* AuInPd2 [#25]: DFT-r2SCAN density of electronic states g(E) within roughly 0.2 eV on either side of the Fermi level 0.346 states/eV per atom, mean Fermi velocity ⟨vF⟩ 7.378 10⁵ m/s, direction-averaged ωp 6.129 eV, directionally averaged resistivity–mean free path product 11.80 10⁻¹⁶ Ω m²
* tellurium [#152], under 0.5 GPa pressure: DFT-r2SCAN unit-cell edge length a 4.519 angstrom, unit-cell parameter c 5.932 angstrom, theoretical density 6.060 g cm⁻³, avg. NN distance rNN 2.844 angstrom, minimum distance from Te to its nearest neighbors 2.844 angstrom, first-shell Te bond distance (max.) 2.844 angstrom; vs experimental value: Te (A8, hexagonal, P3121) at ambient pressure: a = 4.457, c = 5.927 Å (298 K); Te (hexagonal (trigonal symmetry), P3121) at ambient pressure: density 6.24 g/cm³ (298 K)
* In2Al3Sb5 [R3m]: DFT-PBEsol lowest zone-center optical phonon frequency (negative if imaginary) 26.98 cm-1, Tr(κL)/3 at 300 K 11.74 W m-1 K-1, κL perpendicular to c at 300 K 13.44 W m-1 K-1, isotropic average of the lattice thermal conductivity tensor at 300 K in the absence of isotopic disorder 11.85 W m-1 K-1
* SrPdSi3 [#107]: DFT-PBEsol unit-cell edge length a 4.286 angstrom, unit-cell parameter c 9.901 angstrom, theoretical density 5.082 g cm⁻³, avg. NN distance rNN 2.587 angstrom; vs experimental value: a = 4.296 Å (X-ray powder diffraction)
* Ga2Al2N3P [#35], +1.5% isotropic strain within the (001) plane: DFT-HSE06 mean atomic volume 13.1 A^3/atom
* VSbO5 [#129]: vdW-DF2 mean atomic volume 14.7 A^3/atom
* Ta2Nb2Pt [#8], [010] axis strained by +3.6%, remaining dimensions unchanged: SevenNet-l3i5 (machine-learned potential) elastic strain energy 18.63 meV atom⁻¹, uniaxial tensile stress (negative in compression) 8.877 GPa
* Ba2MnZn2As2O2 [#139], -0.5% isotropic strain within the (001) plane: DFT-r2SCAN mean atomic volume 19.2 A^3/atom
* In2B2P3Sb [#160]: BLYP density of electronic states g(E) within roughly 0.2 eV on either side of the Fermi level 0.036 states/eV per atom
* AgSiSb [#160]: PET-OMat-S (machine-learned potential) enthalpy of formation 0.23 eV per atom
* ordered Zn0.5Cd0.5SnSb2 [#82]: PET-OMat-S (machine-learned potential) lowest zone-center optical phonon frequency (negative if imaginary) 36.61 cm-1
* NbPd4 [I4/m], -0.5% biaxial strain in the (001) plane: DFT-HSE06 lowest zone-center optical phonon frequency (negative if imaginary) 130.0 cm-1
* Al3Ga3P4As2 [#156]: DFT-r2SCAN theoretical density 3.687 g cm⁻³, avg. NN distance rNN 2.381 angstrom, unit-cell edge length a 3.911 angstrom, unit-cell parameter c 19.17 angstrom, average distance from the Ga site to its 4 nearest neighbors 2.396 angstrom
* LiTaOsGe [#216]: MS2 mean atomic volume 14.1 A^3/atom
* ScAl2N3 [#44]: DFT-PBEsol hole eff. mass (directional harmonic avg.) 2.185 m_e, shear modulus (VRH average) 72.72 GPa, E_Hill 192.1 GPa, isotropic Poisson ratio (VRH) 0.321, polycrystalline P-wave velocity 9.069 km/s
* LiCaScF6 [#174]: DFT-r2SCAN mean atomic volume 10.7 A^3/atom
* LiBaP [#187]: AM05 enthalpy of formation -0.87 eV per atom
* ordered V3Ge0.5Sn0.5 [#200]: DFT-PBEsol (remark: without LO-TO splitting) highest-frequency Γ mode without LO–TO splitting 278 cm-1
* BGa3P3Sb [#156]: DFT-HSE06 theoretical band gap 0.00 eV
* Cs2AgAuTiS4 [C222]: PET-MAD-S 1.6 (machine-learned potential) mean atomic volume 27.7 A^3/atom
* ScInS2 [R-3m]: DFT-PBEsol theoretical direct gap Eg,dir 1.107 eV
* Cd6HfO8 [#225]: DFT-HSE06 mean atomic volume 13.8 A^3/atom
* Ti4In3 [#191]: DFT (LDA) mean atomic volume 18.0 A^3/atom
* Al4NP3 [#115]: DFT-r2SCAN theoretical density 2.567 g cm⁻³, avg. NN distance rNN 2.215 angstrom, unit-cell edge length a 3.693 angstrom, unit-cell parameter c 10.19 angstrom, average distance from the Al site to its 4 nearest neighbors 2.253 angstrom